Calculations on a (10$\bar{1}$1)-oriented ternary skutterudite Rh$_{2}$Ge$_{3}$Se$_{3}$ surface with r2SCAN+rVV10 yield an E$_{vac}$ − E$_{F}$ of 4.85 eV.
Calculations on the (113) surface of ThZrBi (P4/nmm) with r2SCAN+rVV10 yield a surface energy γ of 1.45 J m⁻².
Calculations on ReMg$_{2}$N$_{3}$ (C2/c) with r2SCAN yield a magnetization M of 0.00 Bohr magnetons per atom.
Calculations on Ag$_2$BeSiS$_4$ (I-4, no. 82) with r2SCAN yield a volume of 19.1 Å3/atom.
Calculations on Mg$_{5}$O$_{5}$HF (P$\bar{3}$m1) with r2SCAN+rVV10 yield a theoretical electronic band gap of 1.84 eV.
With r2SCAN, we obtain for GaV$_{3}$Si$_{5}$ (P3$_{1}$21) a magnetization M of 0.00 Bohr magnetons per atom.
With r2SCAN, we obtain for Ca$_{2}$SrB$_{12}$O$_{21}$ (Pm) a r2SCAN-calculated ε$_{inf}$ of 3.03.
With HSE06, we obtain for Mg$_{2}$Ge$_{3}$O$_{8}$ (C2/m) a magnetization M of 0.00 Bohr magnetons per atom.
Calculations on Re$_{3}$TaZr$_{2}$ (R$\bar{3}$m) with r2SCAN yield a magnetization M of 0.00 Bohr magnetons per atom.
Calculations on α-Li2IrO3 (C2/m) with r2SCAN yield a rigidity modulus of 67 GPa and an E of 173 GPa.
Calculations on Sr9Lu3ScGa2O18 (P-3c1) with PBEsol ΔSCF, scaled to measurement yield an est. first 4f-to-5d transition energy of Ce(III) in absorption of 1.81 eV.
Calculations on NaAlSe2 (Pna21) with r2SCAN yield a ΔE$_{f}$ of -1.22 eV atom⁻¹.
Calculations on ZnIr$_{2}$B$_{2}$ (I4/mmm) with r2SCAN yield a ρ of 14.10 g/cc, an energy relative to the most stable decomposition products of -78 meV atom⁻¹, a cohesion energy of 5.97 eV atom⁻¹ and a density of states at the Fermi energy of 0.13 per eV per atom.
With r2SCAN, we obtain for NbZrC$_{2}$ (P6$_{3}$/mmc) a rigidity modulus of 118 GPa and an E of 309 GPa. In experiments on Zr0.5Nb0.5C (alloy, Fm-3m), the Young's modulus is 451 GPa (before irradiation).
With PBEsol, we obtain for yttrium oxide (R$\bar{3}$c) a ΔE$_{f}$ of -3.60 eV atom⁻¹. In the lab, Y2O3 (Ia-3) shows a formation enthalpy of -1907 kJ/mol (298 K).
With HSE06, we obtain for CdSiN$_{2}$ (Pna2$_{1}$) a ΔE$_{f}$ of -0.61 eV atom⁻¹.